First-principles data

- tetragonal W2V5Ti (space group I4/mmm): MACE-MPA-0 (machine-learned potential) E_f -0.02 eV atom⁻¹
- monoclinic C2N4O4S3 (space group C2/c), at p = 3 GPa: DSH calculated direct band gap 3.510 eV
- CrRu4 (space group I4/m): PBEsol+SOC DOS within ~0.2 eV of E_F 1.232 states/eV per atom
- orpiment (diarsenic trisulfide): MACE-MPA-0+D3(BJ) (machine-learned potential) (remark: doubtful: it relaxed to a cell whose proportions differ from the given one's by over 8%) volume per atom 22.5 Å³ per atom [lab value: volume 23.38 Å³/atom (diffraction)]
- orthorhombic SnGeO4 (space group Cmmm), biaxially strained by -1.2% in the (100) plane: GW (G0W0@HSE06) calculated energy band gap 4.02 eV
- orthorhombic MnGe2SSe2 (space group Imm2): SOGGA11 largest local spin magnetic moment μ_spin 4.328 μ_B
- Sr2OsRhO6 (space group R-3): r2SCAN volume per atom 12.4 Å³ per atom
- Ba2UZnO6 (space group Fm-3m), +3% biaxial strain in the (001) plane: SevenNet-0 (machine-learned potential) volume per atom 15.7 Å³ per atom
- cubic AlRuCrHf (space group F-43m), spin-parallel state: LDA total magnetic moment per atom 0.73 Bohr magnetons per atom
- trigonal Sn4HfSe10 (space group P-3m1), biaxially strained by +0.5% in the (0001) plane: r²SCAN+D3(BJ) cell length a 3.827 Å, unit cell dimension c 31.02 Å, density ρ 6.088 g/cm^3, average nearest-neighbour interatomic distance 2.706 Å, minimum first-shell distance around Hf 2.681 Å, maximum distance from Hf to its first-shell neighbors 2.681 Å
- tetragonal Al5CuMn4 (space group P4/mmm): PET-OMat-S (machine-learned potential) (remark: without LO-TO splitting) ω_max(Γ) 328 cm-1
- TeSe3O (space group P1): r2SCAN orientationally averaged effective hole mass (harmonic average) 0.773 m0
- hexagonal Al6AuCuLa6Si4 (space group P-62m): r2SCAN E_f -0.63 eV atom⁻¹
- monoclinic Pt4Pd (space group C2/m), at p = 12 GPa: LAK DOS within ~0.2 eV of E_F 1.671 states/eV per atom
- rhombohedral Al5As2Sb3 (space group R-3m), uniaxially strained by -2% along [0001]: PBEsol DOS within ~0.2 eV of E_F 0.396 states/eV per atom, elastic strain energy 2.045 meV per atom, uniaxial stress σ (positive in tension) -1.459 GPa
- orthorhombic CaCs2ClI3 (space group Immm): BEEF-vdW (remark: doubtful) orientationally averaged effective hole mass (harmonic average) 1.744 m0
- Ge3Si4C3 (space group Cm), at 12 GPa: r2SCAN calculated energy band gap 0.00 eV
- orthorhombic CoV11 (space group Immm): HSE06 (remark: doubtful: it includes the strain energy of another functional's geometry) E_f -0.02 eV atom⁻¹
- cubic zinc selenogallate (space group Fd-3m), uniaxially strained by -4.5% along [110]: PET-OMat-S (machine-learned potential) elastic strain energy 10.15 meV per atom, uniaxial stress σ (positive in tension) -3.297 GPa
- monoclinic In2BP2As (space group Cm): MACE-MPA-0 (machine-learned potential) E_f 0.00 eV atom⁻¹
- rhombohedral CrZr4N5 (space group R-3m), under uniaxial strain of +3.6% in the [0001] direction, other dimensions fixed: r2SCAN DOS within ~0.2 eV of E_F 0.286 states/eV per atom, near-E_F spin polarization -20.20 %, largest local spin magnetic moment μ_spin 2.531 μ_B
- tetragonal RuWV6 (space group P4/mmm): r2SCAN density ρ 9.049 g/cm^3, average nearest-neighbour interatomic distance 2.595 Å, cell length a 4.237 Å, unit cell dimension c 6.035 Å, ⟨d⟩ from the W site to its 8 NNs 2.614 Å
- B6Sb (space group R-3m): PBEsol density ρ 4.324 g/cm^3, average nearest-neighbour interatomic distance 1.811 Å, cell length a 6.439 Å, unit cell dimension c 11.98 Å, ⟨d⟩ from the Sb site to its 3 NNs 2.164 Å
- orthorhombic Ge3Si3C2 (space group Pmm2), uniaxially strained by -2.4% along [001]: PBEsol optical reflectivity at a wavelength of 589 nm 37.47 %, real refractive index (589 nm) 4.075, extinction coefficient at 589 nm 0.558, real refractive index (193 nm) 1.274, extinction coefficient at 193 nm 2.860
- 1T-niobium(IV) sulfide, at p = 1 GPa: r²SCAN+D3(BJ) volume change -2.278 %
- Pb3Sc2O6 (space group I4/mmm): WC orientationally averaged effective hole mass (harmonic average) 0.818 m0
- tetragonal Al4Pd5Y (space group P4/mmm): PET-OMat-S (machine-learned potential) bulk modulus K 127 GPa
- rhombohedral Al2Co4FeMo (space group R-3m): r2SCAN density ρ 7.639 g/cm^3, average nearest-neighbour interatomic distance 2.461 Å, cell length a 4.083 Å, unit cell dimension c 19.94 Å, ⟨d⟩ from the Mo site to its 8 NNs 2.512 Å
- GaVSe4 (space group P21212): PBEsol density ρ 5.976 g/cm^3, average nearest-neighbour interatomic distance 2.446 Å
- monoclinic PtZrS3Se (space group Cm): r²SCAN+D3(BJ) volume per atom 20.9 Å³ per atom
- tetragonal Rh3P2 (space group P-4m2): PBEsol+DMFT max. long-lived d moment (PM state) 0.049 μ_B, largest instantaneous d-electron local moment 1.178 μ_B, mass enhancement m*/m 1.088
- FeCoSi (space group P63/mmc), on the lattice of FeCoGa: LDA (VWN) total magnetic moment per atom 0.77 Bohr magnetons per atom